First-principles data

Sr2Pd2Ag (Immm), +0.75% shear strain between [010] and [100] by DFT (PBEsol) (remark: without LO-TO splitting) → ω_max(Γ) 170 1/cm
Mg2CuPt3Zn6 (Imm2) by r²SCAN+SOC → theoretical Eg 0.0 eV
TaIrCoAl (R3m) by DFT (PBEsol) → second-order elastic constant C44 60.49 GPa, max. atomic spin moment ms 1.285 μB, VRH Poisson's ratio 0.369, polycrystalline longitudinal sound velocity 4.926 km s⁻¹, S-wave velocity of the polycrystalline material 2.244 km s⁻¹, Debye temperature ΘD from the average sound velocity 312.1 K
LiCuGa2Se2S2 (C2) by SevenNet-0 (machine-learned potential) → formation energy from the elements -0.7 eV/atom
NbCuIn2 (P4/mmm) by OFR2 → cell volume per atom 18 Å3/atom
Cd3AlB8 (P6/mmm) by DFT (r2SCAN) → ρ_calc 5.901 g/cm³, average nearest-neighbor distance 2.057 Å, lattice constant a 3.082 Å, c 15.42 Å, average distance from the Cd site to its 12 nearest neighbors 2.722 Å
ScGaAl2N4 (Cmmm), +2% biaxial strain in the (100) plane, other dimensions held by DFT (r2SCAN) → energy relative to the unstrained structure 13.72 meV/atom, mean biaxial stress (tension positive) 11.58 GPa
ordered Ga0.2Al0.8P (R3m) by DFT (PBEsol) → bulk elastic modulus 87 GPa
chalcopyrite copper indium telluride, +3.6% shear strain between [110] and [001] by hybrid DFT (HSE06) → theoretical Eg 0.9 eV [expt.: unstrained CuInTe2 (I-42d): band gap = 0.95 eV]
LaCu3 (R-3m) by DFT (PBEsol) → Debye temperature ΘD from the average sound velocity 255.0 K
ordered InP0.2Sb0.8 (R3m), -3% biaxial strain in the (0001) plane by DFT (PBEsol) → lowest zone-center optical phonon frequency (negative if imaginary) 24.16 1/cm
Sn3ZnO4 (Amm2), -3% biaxial strain in the (001) plane, other dimensions held by MACE-MPA-0+D3(BJ) (machine-learned potential) → lowest zone-center optical phonon frequency (negative if imaginary) 42.05 1/cm
zinc germanate (I-42m) by LMBJ → theoretical Eg 4.5 eV [expt.: Zn2GeO4 (R-3): band gap = 4.4 eV (powder, diffuse reflectance)]
CoCN2 (P63/mmc), -3% biaxial strain in the (0001) plane by PET-OMAD-S (machine-learned potential) (remark: without LO-TO splitting) → ω_max(Γ) 1896 1/cm
CoMn3B2 (Fmm2) by DFT (r2SCAN) → net magnetization 1.3 μB/atom
Zn3Cd3Se2Te4 (P3m1) by WC → theoretical Eg 0.0 eV
Ba3IrO6 (C2/m) by optB86b-vdW (remark: not the ground state) → net magnetization 0.3 μB/atom
ZrCrAu8 (P4/m), on the lattice of ZrTiAu8 by DFT (r2SCAN) → mean density of states in a window of roughly ±0.2 eV centred on EF 0.391 states/eV per atom, max. atomic spin moment ms 3.857 μB
NbVO5 (Ama2), +1.2% biaxial strain in the (001) plane by DFT (PBEsol) → static relative permittivity 12
Ga9NAs8 (P31m) by r²SCAN+rVV10 → formation energy from the elements -0.4 eV/atom
Rb2AuCl (R-3m) by DFT (r2SCAN) → cell volume per atom 39 Å3/atom
Rh3In (I4/mmm), on the lattice of Pd3In by PBEsol+DMFT → highest long-lived on-site d-electron moment in the paramagnetic (PM) phase 0.196 μB, largest equal-time local magnetic moment of any d shell 1.298 μB, quasiparticle mass renormalization 1.258
Y2Rh2Cu (Immm) by HSEsol → lowest zone-center optical phonon frequency (negative if imaginary) 103.9 1/cm
Ga2B4As3Bi3 (P3m1) by hybrid DFT (HSE06) → theoretical Eg^dir 0.174 eV
Hg3Zn4S7 (I-4m2) by DFT (PBEsol) → mh* (harmonic average over directions) 0.205 mₑ, isotropic shear modulus μ (Hill approximation) 24.49 GPa, polycrystalline Young's modulus (Hill) 65.82 GPa, second-order elastic constant C11 109.0 GPa, second-order elastic constant C12 38.94 GPa
GaAl2B2N5 (Cm) by DFT (LDA) (remark: doubtful: it includes the strain energy of another functional's geometry) → formation energy from the elements -1.2 eV/atom
solid hydrogen peroxide (HO) by TASK → theoretical Eg 6.5 eV
RbK2ReO4 (I-4), +0.8% biaxial strain in the (001) plane by DFT (PBEsol) → energy relative to the unstrained structure 0.511 meV/atom, mean biaxial stress (tension positive) 0.533 GPa
Cs2Ag2SeTe (P4mm) by SevenNet-0 (machine-learned potential) → isotropic shear modulus μ (Hill approximation) 9.53 GPa, polycrystalline Young's modulus (Hill) 24.93 GPa, second-order elastic constant C11 46.51 GPa, second-order elastic constant C12 16.45 GPa, second-order elastic constant C13 15.67 GPa, second-order elastic constant C33 21.57 GPa
gallium niobate (F-43m) by DFT (r2SCAN) → theoretical Eg^dir 5.617 eV
Lu2BiSbO6 (R3), -1% biaxial strain in the (0001) plane by DFT (PBEsol) → lattice constant a 5.905 Å, c 14.97 Å, ρ_calc 8.559 g/cm³, average nearest-neighbor distance 2.118 Å, min. Sb–1NN distance 2.078 Å, longest Sb–neighbour distance in the first coordination sphere 2.078 Å
Li2Ga2S3Se (C2) by PET-OMat-S+D3(BJ) (machine-learned potential) → bulk elastic modulus 47 GPa